NaCl-type InSe / MS-B86bl / density of states N(E) averaged over approximately EF ± 0.4 eV 0.449 states/eV per atom
monoclinic Hf2ZrTiN2 in P2/m, 2 + 2 superlattice / SevenNet-l3i5 (machine-learned potential) / formation enthalpy -1.2 eV/atom
trigonal NaScS2 in P3m1 / hybrid DFT (HSE06) / strong-absorption onset (α = 10 μm⁻¹) 3.700 eV / reflectivity at 589 nm 17.75 % / refractive index n (λ = 589 nm) 2.456 / k at 589 nm 0.000 / refractive index n (λ = 193 nm) 2.046 / k at 193 nm 1.701
tetragonal Ba2ScBiN6 in P4/mmm, 2 + 2 superlattice / PET-MAD-S 1.6 (machine-learned potential) / volume per atom 16 Å³/atom
orthorhombic Mn3Fe3Ge2 in Pmmm, 1 + 1 superlattice / DFT (r2SCAN) (remark: doubtful: it includes the strain energy of another functional's geometry) / formation enthalpy 0.1 eV/atom
Sc2InS in P63/mmc / PBEsol+SOC / density of states N(E) averaged over approximately EF ± 0.4 eV 0.551 states/eV per atom
Hf6PtPd in Pm-3 / DFT (r2SCAN) / volume per atom 20 Å³/atom
tetragonal CaMnSbH in P4/nmm / DFT (PBEsol) (remark: not the ground state) / density of states N(E) averaged over approximately EF ± 0.4 eV 0.454 states/eV per atom / degree of spin polarisation around EF -18.16 % / maximum local spin moment 2.122 Bohr magnetons
ScTaN2 in R3m / RPA@r2SCAN / formation enthalpy -1.7 eV/atom
rhombohedral CdInBiSe in R3m / DFT (r2SCAN) / density of states N(E) averaged over approximately EF ± 0.4 eV 0.066 states/eV per atom
trigonal NiPtO4 in P-3m1, 3 + 3 superlattice / HISS+SOC / calculated Eg 1.8 eV
VSe2H, 2D sheet, two layers, parallel, Se over V / HSE06+D3 / calculated Eg 1.9 eV
trigonal MgZnO2 in P3m1, 2 + 2 superlattice / rigid-ion Morse (force field) / volume per atom 12 Å³/atom
tetragonal KCuC2 in P42/mmc / DFT (r2SCAN) (remark: doubtful) / directionally averaged hole effective mass (harmonic mean) 1.018 m0
monoclinic Sr2MgZnP2F2 in P21/m, 2 + 2 superlattice / DFT (r2SCAN) / formation enthalpy -2.2 eV/atom
cubic Co2GaGe in Fm-3m / PBEsol+DMFT / largest paramagnetic-state d-shell local moment at long times 0.346 Bohr magnetons / largest instantaneous d-shell moment m_inst 1.374 Bohr magnetons / quasiparticle mass renormalisation 1.649
monoclinic Ta6FeRu in C2/m, 2 + 2 superlattice / PET-OMat-S (machine-learned potential) / volume per atom 17 Å³/atom
SiP, sheet, two layers, turned 180°, P over a hollow / r2SCAN+D3(BJ) / interlayer binding energy of the bilayer 0.293 J m⁻²
hexagonal Mg2Au4AlGa in P-6m2, 2 + 2 superlattice / PET-OMAD-S (machine-learned potential) / bulk modulus B0 103 GPa
cubic PtCu3 in Pm-3m / RPA@r2SCAN / formation enthalpy -0.2 eV/atom; vs measured: formation enthalpy = -43.19 kJ/mol, or -0.1119 eV/atom (powder, direct synthesis calorimetry)
orthorhombic TiV2MoN2 in Imm2 / PET-OMAD-S (machine-learned potential) / formation enthalpy -1.0 eV/atom
monoclinic AgLaPdPtAl2 in P2/c, 2 + 2 superlattice / optB88-vdW / density of states N(E) averaged over approximately EF ± 0.4 eV 0.528 states/eV per atom
monoclinic TaVNi6 in P21/m, 2 + 2 superlattice / DFT (r2SCAN) / avg. distance from Ta to its 12 NNs 2.560 angstrom / avg. distance from V to its 12 NNs 2.519 angstrom
Ge2InGaBi2Se2 in P3m1, 1 + 1 superlattice / r2SCAN+D3(BJ) / formation enthalpy -0.2 eV/atom